DFT results

1. La3ScO6 (Ia-3): r2SCAN volume 16.6 Å3/atom
2. Ti5Te4 (I4/m): r2SCAN volume 23.2 Å3/atom [measured: volume = 21.65 Å³/atom (diffraction)]
3. Tb2(CN2)NBr (Cmmm): r2SCAN mass density 6.60 g cm⁻³, energy above the convex hull of competing phases -38 meV/atom
4. HgGa4As4Se (Cm): r2SCAN volume 23.9 Å3/atom